At the HSE06+D3 level, C₆N₄ (#14) (at 8 GPa) shows a theoretical E_g^dir of 2.457 eV.
According to r2SCAN, Mo₃NbCN₃ (#156) ((0001) biaxial strain, ε = +2.4%) has a near-Fermi-level density of states (DOS, window half-width ≈ 0.2 eV) of 0.337 states/eV per atom, an E_strained − E_unstrained of 23.02 meV/atom and a mean in-plane stress (negative in compression) of 14.38 GPa.
According to MACE-MPA-0 (machine-learned potential), Co₄RhHf₅ (#123) has a cell volume per atom of 16 Å³/atom.
At the PBEsol+DMFT level, CoSe (#87) shows a largest long-lived d-shell local moment in the paramagnetic state of 0.326 μ_B, a max. instantaneous d moment of 1.458 μ_B and a QP mass enhancement of 1.708.
At the AM05 level, RhFe₄Ti₅ (#123) shows a cell volume per atom of 13 Å³/atom.
According to r2SCAN, Al₃PtTi₂ (#194) ((0001) biaxial strain, ε = +3%) has a near-Fermi-level density of states (DOS, window half-width ≈ 0.4 eV) of 0.469 states/eV per atom, a degree of spin polarisation around E_F of -14.97 % and a maximum spin magnetic moment on a single atom of 1.072 μ_B.
At the r2SCAN+D3(BJ)-ATM level, C₆H₁₄N₄O₄Se₂ (#2) (remark: doubtful) shows a hole effective mass (harmonic mean over directions) of 1.968 m₀.
At the r2SCAN level, ZnGaF5 (Immm) (+3% uniaxial strain along [100]) shows a cell volume per atom of 13 Å³/atom.
According to PBEsol, KSbF₆ (#225) has a cell volume per atom of 23 Å³/atom.
According to PBEsol, Ga3AlNAs3 (R3m) has an optical reflectance for 589 nm light of 33.21 %, a real refractive index (589 nm) of 3.642, an extinction coefficient at 589 nm of 0.511, a real refractive index (193 nm) of 1.416 and an extinction coefficient at 193 nm of 2.550.
At the HSE06 level, Sn₂NiAg₅ (#160) shows a near-Fermi-level density of states (DOS, window half-width ≈ 0.2 eV) of 0.267 states/eV per atom.
At the HSE06 level, LuCoAl2 (Cmcm) shows a cell volume per atom of 17 Å³/atom.
According to LDA+SOC, an atomically thin sheet of ordered W₀.₅Mo₀.₅O₃ (under an in-plane biaxial strain of +0.8%) (remark: doubtful) has an E_vac − E_CBM of 6.9 eV.
At the LDA level, Fe₄PtZr₅ (#123) (treated as non-magnetic) (remark: doubtful: it includes the strain energy of another functional's geometry) shows an energy relative to the ferromagnetically initialized state of -19.61 meV per Fe atom.
According to r2SCAN0, Cu₂MgSiS₄ (#31) ((001) biaxial strain, ε = -0.5%) has a theoretical energy gap of 4.1 eV. As measured, unstrained Cu2MgSiS4 (Pmn21) has a band gap of 3.2 eV (powder, UV/Vis/NIR diffuse reflectance).
At the TASK level, InAl4P4As (I-4) (remark: doubtful) shows an average electron effective mass of 0.33 m₀.